DFT results

δ-NbN; GGA-PBE; atomic volume 10.8 Å^3/atom [observed: volume 10.47 Å³/atom (diffraction)]
CuAlTi2O6 (R3), -2% uniaxial strain along [1-100]; r²SCAN; atomic volume 9.7 Å^3/atom
SnSi2O6 (C2), -1.5% uniaxial strain along [100]; GGA-PBE; atomic volume 14.8 Å^3/atom
trigonal Ge3 Si8 Sn1 (P3m1, No. 156), -1.2% equibiaxial strain in (0001); GGA-PBEsol; atomic volume 21.4 Å^3/atom
monoclinic K6 Nb1 O16 Ta1 (C2, No. 5); MACE-MPA-0+D3(BJ) (machine-learned potential); atomic volume 15.7 Å^3/atom
ZrSi (Cmmm), started as Pmm2; MACE-MPA-0 (machine-learned potential); atomic volume 18.2 Å^3/atom [observed: ZrSi (Cmcm): volume 17.49 Å³/atom (diffraction)]
cubic Cr1 Ge2 Mn1 (Fm-3m, No. 225); MACE-MPA-0 (machine-learned potential); atomic volume 13.9 Å^3/atom
monoclinic Ba2 F10 Mg2 Mn1 (C2/m, No. 12); PBE+U; atomic volume 14.3 Å^3/atom
trigonal S2 Se1 Zn3 (P3m1, No. 156), at p = 3 GPa; Stillinger-Weber (force field); atomic volume 20.2 Å^3/atom
SnGe3Se4 (Pm); rev-vdW-DF2; atomic volume 24.5 Å^3/atom
trigonal Ga3 In1 Te4 (P3m1, No. 156); rVV10; atomic volume 32.9 Å^3/atom
trigonal Al1 As2 Ga2 Sb1 (P3m1, No. 156), +1.5% uniaxial deformation along [11-20]; GGA-PBEsol; atomic volume 24.9 Å^3/atom
Sn5Si3 (P3m1); GGA-PBEsol; atomic volume 28.7 Å^3/atom
monoclinic S2 Se3 Te3 Zn8 (Pm, No. 6), -1.5% equibiaxial strain in (001); Stillinger-Weber (force field); atomic volume 23.8 Å^3/atom
Cu2InGaO5 (P63/mmc); SevenNet-l3i5 (machine-learned potential); atomic volume 12.0 Å^3/atom
Pt2Ge (P63/mmc), at 6 GPa; PET-OMat-S (machine-learned potential); atomic volume 15.4 Å^3/atom
ZrTa2NbN4 (Cmmm), at 1.5 GPa; GGA-PBE; atomic volume 11.0 Å^3/atom
AsSbSeTe2 (R3m); PBE+D3(BJ); atomic volume 27.5 Å^3/atom
hexagonal Ge1 Ta1 (P63/mmc, No. 194), 4 GPa, relaxed from the NiAs prototype; vdW-DF-cx; atomic volume 16.2 Å^3/atom
NaLaZr2O6 (I-42m); GGA-PBE; atomic volume 13.7 Å^3/atom
rutile HfO2 (P42/mnm, No. 136); revPBE; atomic volume 13.1 Å^3/atom [observed: HfO2 (P21/c): volume 11.53 Å³/atom (diffraction)]
hexagonal Cr1 Fe1 Ni2 P2 (P-62m, No. 189); PET-OMat-S (machine-learned potential); atomic volume 11.2 Å^3/atom
monoclinic Cl1 Ga1 Mn1 Se2 (P2/m, No. 10); MS2 (remark: not the ground state); atomic volume 23.2 Å^3/atom
monoclinic Hg4 Se3 Te1 (Cm, No. 8); PET-MAD-S 1.6 (machine-learned potential); atomic volume 31.2 Å^3/atom